Compound, Symmetry, Method, Remark, Result, measured
La3RhSn3, C2/m, r²SCAN, -, states at the Fermi level 0.60 per eV per atom, -
RhSn2, I4/mcm, r²SCAN, -, mean Bader basin volume (Rh) 18.5 Å³; mean Bader basin volume (Sn) 20.3 Å³, -
ScNbCoRu, F-43m, r²SCAN, -, magnetisation 0.21 T; spin polarisation at Fermi level 79 %, -
niobium pentoxide, P21/m, GW (G₀W₀@r2SCAN), -, computed least direct gap 4.62 eV; quasiparticle weight at valence top 0.75; quasiparticle weight at conduction bottom 0.79; computed band gap with spin-orbit coupling 4.43 eV; computed least direct gap with spin-orbit coupling 4.62 eV, "Nb2O5 (orthorhombic T-phase, Pbam): band gap = 3.42 eV (powder, UV-vis spectroscopy); Nb2O5 (phase not stated): band gap = 3.41 eV"
KNa4I5, Immm, HSE, -, computed least direct gap 4.70 eV; computed band gap with spin-orbit coupling 4.35 eV; computed least direct gap with spin-orbit coupling 4.35 eV, -
LaYPtAu, Amm2, r²SCAN, -, mean Bader basin volume (La) 21.8 Å³; mean Bader basin volume (Y) 16.4 Å³; mean Bader basin volume (Pt) 31.1 Å³; mean Bader basin volume (Au) 29.6 Å³, -
Ba2Bi2O5, P4/mmm, r²SCAN, -, absorption of a small sphere in water (400 to 700 nm) 7.9 μm²/μm³; absorption of a small sphere in water (700 to 1350 nm) 1.8 μm²/μm³, -
La2CrVS6, P21/c, r²SCAN, -, nearest neighbours (Cr–S) 2.40 Å; nearest neighbours (V–S) 2.40 Å; nearest neighbours (La–S) 2.86 Å, -
Mo3Rh5, Cmmm, r²SCAN, -, volume 14.3 Å³/atom, -
laitakarite (Bi4Se3), -, r2SCAN+rVV10, -, mean Bader basin volume (Bi) 30.0 Å³; mean Bader basin volume (Se) 31.5 Å³, -
C6H6ClNO2S, Cc, r2SCAN+rVV10, -, mean Bader basin volume (C) 10.8 Å³; mean Bader basin volume (H) 5.2 Å³; mean Bader basin volume (O) 17.1 Å³; mean Bader basin volume (N) 17.2 Å³; mean Bader basin volume (S) 5.5 Å³; mean Bader basin volume (Cl) 30.3 Å³, -
WSb2O6, P-1, r²SCAN, -, gap slope with pressure -76.9 meV/GPa; computed gap slope with log volume 4.15 eV; computed least direct gap slope with log volume 4.12 eV; hydrostatic bulk modulus 54.0 GPa, -
Na3Y2UTe6, C2/m, r2SCAN+rVV10, -, electron density of states mass 1.0 m_e; effective density of conduction states at 300 K 2.6e+19 per cm³; distance to the next conduction band of its spin 0.00 eV; hole mass 40 m_e; hole density of states mass 16 m_e; effective density of valence states at 300 K 1.6e+21 per cm³, -
Ba2OF2, Ibam, r2SCAN shifted to the HSE06 gap, -, onset of direct absorption at 1 per μm 5.04 eV; computed onset above band gap 0.22 eV; onset of direct absorption at 10 per μm 6.07 eV; direct absorption at 589 nm 0.00 per μm; efficiency of an ideal solar cell 0.5 μm thick by direct absorption 0.0 %, -
LaY3O6, Ia-3, r²SCAN, -, field gradient Vzz (O) -1.74 ×10²¹ V/m²; field gradient's asymmetry (O) 0.33; quadrupole coupling size (O) 1.08 MHz; highest NQR line (O) 0.316 MHz, -
CaNiAl5, P4/mmm, r²SCAN, -, colour CIELAB (L*) 82; colour CIELAB (a*) -3; colour CIELAB (b*) 4; colour CIELAB (C*) 5, -
ZnMn2F6, Pnnm, r2SCAN+U, -, mean electron effective mass 0.53 m_e, -
Cs2CoPd3F12, P-1, r2SCAN+U, -, site moments (Co) 2.61 μB, -
HfFeSi, P-62m, r²SCAN, -, bulk modulus 156 GPa, -
Pb2MnSnBr8, P2/m, r2SCAN+U+rVV10, -, "electrons per atom (filled shells, Pb 6s) 2.0; band centre from the valence band top (filled shells, Pb 6s) -7.07 eV; electrons per atom (filled shells, Pb 6p) 1.4; electrons per atom (filled shells, Mn 3d) 5.2; band centre from the valence band top (filled shells, Mn 3d) -3.85 eV; electrons per atom (filled shells, Sn 5s) 2.0", -
MgNiIn4, I4/mcm, r²SCAN, -, volume 21.2 Å³/atom, -
HgWO3F2, P21/m, r²SCAN, -, "electrons per atom (filled shells, Hg 5d) 9.7; band centre from the valence band top (filled shells, Hg 5d) -4.44 eV; electrons per atom (filled shells, W 5d) 3.0; band centre from the valence band top (filled shells, W 5d) -4.14 eV; electrons per atom (filled shells, O 2p) 4.9; band centre from the valence band top (filled shells, O 2p) -2.39 eV", -
Mg5Ga2Bi, I4/mcm, r²SCAN, "metallic, and in good metals electrons carry most of the heat", bulk over shear modulus 3.52; longitudinal sound speed 3.14 km/s; transverse sound speed 1.43 km/s; mean sound speed 1.61 km/s; Debye temperature 170 K; minimum lattice thermal conductivity 0.42 W/(m K), -
V6WMo5, Immm, r²SCAN, -, states at the Fermi level per eV per atom of its element (V 3d) 0.60; states at the Fermi level per eV per atom of its element (W 5d) 0.48; states at the Fermi level per eV per atom of its element (Mo 4d) 0.45, -